crystal & symmetry & case & observed & functional & remark & result \\
\hline
AlLaTe2 & Pm & -1.2% uniaxial strain along [001] & - & HSE06 hybrid DFT & - & mean atomic volume 29.0 Å3/atom \\
berndtite (tin disulfide) & P-3m1 & - & band gap = 2.2 eV (n-type) & HSE06+D3(BJ) & - & calculated electronic band gap 2.21 eV \\
ClGeI & Pnma & on the lattice of SnClI & - & rVV10 & - & frequency of the lowest Γ-point optical mode (negative values denote imaginary frequencies) 20.97 1/cm \\
Cd3HgMn2Te6 & P3m1 & on the lattice of Cd3HgZn2Te6 & - & DFT (PBEsol) & - & largest atomic spin magnetic moment 4.358 Bohr magnetons \\
BiBr6Cs2Li & Fm-3m & - & - & DFT-LDA & - & calculated electronic band gap 2.77 eV \\
Cd2Hg3SSe4 & R3m & - & - & MACE-MPA-0 (machine-learned potential) & - & C44 10.99 GPa; polycrystalline Poisson's ratio ν (Hill average) 0.358; longitudinal sound velocity v_l (polycrystalline) 2.963 km/s; transverse wave speed c_T in a polycrystalline solid 1.394 km/s; Θ_D (elastic) 150.4 K \\
Al3CuTi4 & P4/mmm & - & - & EAM (force field) & - & C44 35.75 GPa; polycrystalline Poisson's ratio ν (Hill average) 0.349; longitudinal sound velocity v_l (polycrystalline) 5.215 km/s; transverse wave speed c_T in a polycrystalline solid 2.514 km/s; Θ_D (elastic) 329.2 K \\
BaRuIrGe2 & I-4m2 & - & - & r2SCAN meta-GGA & - & c-axis resistivity scaling figure of merit (ρ_0λ) 13.29 10⁻¹⁶ Ω m² \\
Nb2RuAg & P4/mmm & on the lattice of Nb2RuNi & - & r2SCAN meta-GGA & - & nearest-neighbor distance averaged over all atoms 2.730 Å; avg. NN distance at the Ag site (12 neighbors) 2.764 Å \\
LaSi2Y & Amm2 & - & - & HSE06 hybrid DFT & - & calculated electronic band gap 0.00 eV \\
InO4W & P21/c & -3.6% uniaxial strain along [100], other dimensions held & - & r2SCAN meta-GGA & - & DOS near E_F (about ±0.4 eV) 0.385 states/eV per atom; E(ε) − E(0) 13.45 meV atom⁻¹; axial stress under uniaxial loading (tensile positive) -10.20 GPa \\
orthorhombic tridymite (silica) & C2221 & - & volume = 15.08 Å³/atom (diffraction) & Tersoff (force field) & - & mean atomic volume 15.7 Å3/atom \\
Al4Ru5W & P4/mmm & - & - & TPSS & - & DOS near E_F (about ±0.2 eV) 0.712 states/eV per atom \\
B3N2P & I-4m2 & - & - & PET-MAD-S 1.6 (machine-learned potential) & - & G_VRH 210.1 GPa; aggregate Young's modulus Y (VRH) 493.2 GPa; C11 419.1 GPa; C12 75.64 GPa; C13 201.5 GPa; C33 560.9 GPa \\
Ga2SeSi & I-42d & +1% biaxial strain in the (100) plane & - & DFT (PBEsol) & - & frequency of the lowest Γ-point optical mode (negative values denote imaginary frequencies) 67.39 1/cm \\
AlTi2 & P-62m & - & - & HSE06 hybrid DFT & - & calculated electronic band gap 0.00 eV \\
S6SeSn4Te & R3m & - & - & DFT (PBEsol) & - & calculated electronic band gap 0.17 eV \\
Cs2SnI3Br & I4mm & - & - & DFT-LDA & - & effective mass of electrons 0.12 m_0 \\
Al4AsP2Sb & R3m & -1.5% biaxial strain in the (0001) plane & - & DFT (PBEsol) & - & E(ε) − E(0) 5.172 meV atom⁻¹; ⟨σ_∥⟩ (tension positive) -2.366 GPa \\
Ga4Mn & Im-3m & -1% biaxial strain in the (111) plane & - & HSE06 hybrid DFT & - & mean atomic volume 17.8 Å3/atom \\
AgIn2PS2 & I-4m2 & on the lattice of AgIn2AsS2 & - & r²SCAN+D3(BJ) & - & calculated direct band gap 0.476 eV \\
Al7Pt4Sn & P-43m & - & - & DFT (PBEsol) & doubtful & DOS near E_F (about ±0.4 eV) 0.371 states/eV per atom \\
CdMg2Se4Zn & Cm & - & - & r2SCAN meta-GGA & - & distance from zinc to the closest atom in its first coordination shell 2.471 Å; distance from Zn to its farthest first-shell neighbor 2.514 Å \\
V5Al & Cmmm & at 10 GPa & - & HISS & - & mean atomic volume 12.7 Å3/atom \\